{"compound": "24R-SiC", "space_group": "R3m", "measured": "SiC (cubic, F-43m): smallest direct gap 6.0 eV (300 K)", "method": "LDA", "computed E_g^dir [eV]": 2.792}
{"compound": "In4GaPAs4", "space_group": "R3m", "system": "-2.4% uniaxial strain along [0001]", "method": "PBEsol", "remark": "doubtful: the gap is so narrow that the bands may be crossed or inverted", "computed E_g^dir [eV]": 0.097}
{"compound": "Ta2O5", "space_group": "Pmmn", "system": "-0.75% uniaxial strain along [010]", "measured": "unstrained Ta2O5 (Amm2): band gap 4.0 eV (powder, diffuse reflectance)", "method": "r2SCAN", "computed E_g^dir [eV]": 3.534}
{"compound": "Bi2Te3", "system": "freestanding sheet", "method": "HSE06+D3(BJ)", "computed E_g^dir [eV]": 1.704}
{"compound": "ordered Mg0.5Zn0.5O", "space_group": "R-3m", "system": "(0001) biaxial strain, ε = +1%", "measured": "Mg0.5Zn0.5O (alloy, P63mc): band gap 4.5 eV (film)", "method": "mBJ", "computed E_g^dir [eV]": 3.866}
{"compound": "Bi2S3", "system": "sheet", "method": "rSCAN", "computed E_g^dir [eV]": 1.743}
{"compound": "InAlO3", "space_group": "P6_3/mmc", "system": "+2% biaxial (10-10) strain at constant perpendicular cell length", "method": "HSE06@PBE", "computed E_g^dir [eV]": 3.745}
{"compound": "CaF2", "space_group": "Fm-3m", "system": "-2% biaxial strain in the (001) plane", "measured": "unstrained CaF2 (fluorite, Fm-3m): smallest direct gap 11.7 eV (single crystal, Γ15-Γ1 interband transition, above exciton peak, reflection spectra)", "method": "HSE06@PBE", "computed E_g^dir [eV]": 9.862}
{"compound": "ordered Mg0.5Zn0.5F2", "space_group": "P-42_1m", "system": "(001) biaxial strain, ε = +3%", "method": "PBE0@PBE", "computed E_g^dir [eV]": 8.165}
{"compound": "rutile SnO2", "space_group": "P4_2/mnm", "system": "(110) biaxial strain, ε = +1.2%", "measured": "unstrained SnO2 (rutile, P42/mnm): band gap 3.5 eV", "method": "r2SCAN+D3(BJ)", "computed E_g^dir [eV]": 1.596}
{"compound": "erniggliite (Tl2As2SnS6)", "measured": "band gap 1.68 eV (powder, diffuse reflectance)", "method": "HSE06", "computed E_g^dir [eV]": 1.875}
{"compound": "W4S3Se5", "space_group": "Cm", "system": "Cm order with 50% unlike pairs", "method": "r2SCAN+rVV10", "computed E_g^dir [eV]": 1.458}
{"compound": "2H-AgGaO2", "space_group": "P63/mmc", "measured": "AgGaO2 (β, cristobalite structure, Pna21): band gap 2.18 eV", "method": "r2SCANh", "computed E_g^dir [eV]": 2.978}
{"compound": "BaSrZr2O6", "space_group": "Imm2", "method": "PBEsol", "computed E_g^dir [eV]": 3.600}
{"compound": "GaY3N4", "space_group": "P-43m", "method": "GW (G0W0@PBEsol)", "computed E_g^dir [eV]": 1.160}
{"compound": "LaAgTa2O7", "space_group": "I-4m2", "system": "-1% strain applied along the [110] axis", "method": "PBEsol", "computed E_g^dir [eV]": 1.238}